At the r2SCAN+D3(BJ)-ATM level, P substituting for Se in Ga2SeTe2 [Cc] (1 in 6) shows an energy of substitution of 1.7 eV.
At the HSE06 hybrid DFT level, Sr2SbNO3 [Cmcm] shows an atomic volume of 15 Å³/atom.
At the WC level, the (110) surface of Sn4GeTe5 [I4] (13.9 Å film) shows a calculated band gap of 0.8 eV.
At the DFT-LDA level, the (001) surface of beta-OsP4 [P-1] (18.7 Å film) shows an E_vac − E_VBM of 5.4 eV.
According to HSE06 hybrid DFT, the (010) monoclinic hafnium sulfide Hf2S3 surface [C2/m, no. 12] (5.3 Å slab) has an electronic density of states near the Fermi level (within about 0.2 eV) of 0.212 states/eV per atom.
According to r2SCAN meta-GGA, triclinic Ge2SSe3Y6 [P-1, no. 2] has an electronic density of states near the Fermi level (within about 0.4 eV) of 0.278 states/eV per atom.
At the PBEsol+DMFT level, Sn substituting for Fe in FeGe2 [I4/mcm] (1 in 8) shows a largest lasting magnetic moment of any d shell in the paramagnetic regime of 1.410 Bohr magnetons and a largest instantaneous d-shell magnetic moment of 2.104 Bohr magnetons.
According to HSE06 hybrid DFT, a film, in (110) orientation, of Au5CuBi4 intermetallic (ca. 12 Å thick, outermost bismuth exchanged for phosphorus) has an electronic density of states near the Fermi level (within about 0.2 eV) of 0.329 states/eV per atom.
At the HSE06 hybrid DFT level, the (10-10) surface of Ba2MgAu6Al [R-3m] (7.9 Å film) shows a workfunction of 3.7 eV.
At the HSE12 level, the (010) monoclinic lithium silver ruthenium oxide LiAg3Ru2O6 surface [C2/m, no. 12] (13.3 Å slab) shows a calculated band gap of 0.0 eV. Experimentally, bulk LiAg3Ru2O6 (C2/m) has a band gap of 0.1 eV (powder, optical conductivity).
According to r2SCAN+SOC, a (100)-oriented surface of monoclinic Sr2CaZn9 intermetallic [C2/m, no. 12] (4.5 Å slab) (remark: doubtful: it includes the strain energy of another functional's geometry) has a surface formation energy of 0.7 J m⁻².
According to r2SCAN+SOC, the (111) surface of Hf6Al2N [Fm-3m] (10.0 Å film) has an electronic density of states near the Fermi level (within about 0.2 eV) of 0.973 states/eV per atom.
At the DFT (PBEsol) level, a (100)-oriented surface of monoclinic Ca5Ag intermetallic [C2/m, no. 12] (12.1 Å slab) shows a surface formation energy of 0.5 J m⁻².
At the HISS level, the (110) surface of AgP3O8 [C2/m] (4.1 Å film) shows an E_vac − E_VBM of 8.7 eV.
At the DFT (PBEsol) level, orthorhombic AsIn4P2Sb [Amm2, no. 38] shows an incompressibility of 56 GPa.
According to r2SCAN meta-GGA, the (10-10) rhombohedral gallium bismuth telluride GaBiTe2 surface [R-3m, no. 166] (3.8 Å slab) has a workfunction of 4.7 eV.
At the r2SCAN meta-GGA level, LaY3Lu4O12 [Pm] (remark: doubtful) shows an electron band mass of 2.63 m₀.
At the r2SCAN meta-GGA level, a neutral Al-on-Ag antisite (site 1 of 3) in orthorhombic Au2Ag5Al intermetallic [Pbam, no. 55] (32-site supercell) shows an electronic density of states near the Fermi level (within about 0.4 eV) of 0.274 states/eV per atom.
At the PET-OMAD-S (machine-learned potential) level, Zr substituting for Hf in HfGe2 [P3212] (1 in 9) shows an energy of substitution of -0.3 eV.
At the r2SCAN meta-GGA level, the (110) surface of NbMo2 [I4/mmm] (6.7 Å film) shows a mean nearest-neighbour (NN) spacing of 2.684 Å, a slab thickness d between the centres of the outermost atoms of 4.580 Å and a minimum interatomic distance of 2.637 Å.
At the r2SCAN+SOC level, Ta substituting for Ge in Ni2Ge [P63/mmc] (16.7% Ta) shows an electronic density of states near the Fermi level (within about 0.4 eV) of 0.495 states/eV per atom.
According to BEEF-vdW, orthorhombic RuCoZn6 intermetallic [Pmm2, no. 25] has an electronic density of states near the Fermi level (within about 0.4 eV) of 0.450 states/eV per atom.
According to HSE06 hybrid DFT, monoclinic Al4AsGaP2Sb2 [C2, no. 5] has a ρ_calc of 3.831 g/cc, a mean nearest-neighbour (NN) spacing of 2.465 Å, a lattice parameter a of 5.779 Å, a b lattice parameter of 28.97 Å, a cell parameter along the c axis of 5.780 Å and a β (conventional cell) of 90.02 degrees.
At the DFT (PBEsol) level, rhombohedral sodium yttrium chloride [R-3, no. 148] (remark: doubtful) shows a direction-averaged hole mass mh (harmonic mean) of 1.223 m₀.
According to r2SCAN meta-GGA, Pb replacing Cr in rhombohedral magnesium chromium vanadium sulfide MgCr3VS8 [R3m, no. 160] (1 in every 6 substituted) (remark: doubtful: the moment doesn't fit the electron count, so bands are partly filled on this k-mesh) has a total spin moment ms of the cell of 15.78 Bohr magnetons and a maximum local spin moment of 3.004 Bohr magnetons.
According to r2SCAN meta-GGA, monoclinic P2Pt4Sb4Sr [Cc, no. 9] has a calculated band gap of 0.2 eV.
According to HSE06 hybrid DFT, orthorhombic Pt3Ni7 intermetallic [Pmm2, no. 25] has a magnetic moment of 0.8 μB per atom.
At the HSE06 hybrid DFT level, the (11-20) rhombohedral lithium barium arsenide Li4BaAs2 surface [R-3m, no. 166] (11.1 Å slab) shows a CBM depth below vacuum of 2.5 eV.
At the MACE-MPA-0 (machine-learned potential) level, Ge substituting for Al (4-fold site) in Y2Cu4GaAl3 [C222] (1 in 9) shows an energy of substitution of 0.0 eV.
At the PBEsol+D3(BJ) level, a (001)-oriented surface of orthorhombic BaCaSn intermetallic [Pnma, no. 62] (19.1 Å slab) (remark: doubtful: it includes the strain energy of another functional's geometry) shows a surface formation energy of 0.9 J m⁻².
At the DFT (PBEsol) level, As replacing Si (site 5 of 8) in trigonal CGe3Si8 [P3m1, no. 156] (1 in every 32 substituted) shows an energy of substitution of 0.0 eV.
According to DFT (PBEsol), tetragonal AgBrCl5Cs2Pb [I4, no. 79] has a ρ_calc of 4.558 g/cc, a mean nearest-neighbour (NN) spacing of 2.841 Å, a lattice parameter a of 7.506 Å, a cell parameter along the c axis of 10.84 Å, a mean Cl–neighbor distance (2 nearest neighbors) of 2.654 Å and a mean Br–neighbor distance (2 nearest neighbors) of 2.768 Å.